DFT results

We ran GGA-PBEsol on CsTe<sub>3</sub>TmZn (Cmcm) and found that its lattice constant a is 4.320 Å, its lattice constant b is 16.778 Å and its lattice constant c is 11.399 Å. In the lab, it shows a = 4.347, b = 16.712, c = 11.516 Å (153 K, diffraction, on the paper's own axes).
When LuNi (Pnma) is calculated with vdW-DF-cx, the lattice constant a is 6.823 Å, the lattice constant b is 4.023 Å and the lattice constant c is 5.254 Å.
When modified-fluorite O<sub>2</sub>Ru is calculated with RPBE, the lattice constant a is 4.909 Å. Experimentally, O2Ru (Pa-3) has a = 4.859 Å (time-of-flight neutron powder diffraction).
When B2 RhAl (Pm-3m) is calculated with MS2, the lattice constant a is 2.974 Å. In the lab, it shows a = 2.986 Å (CsCl type).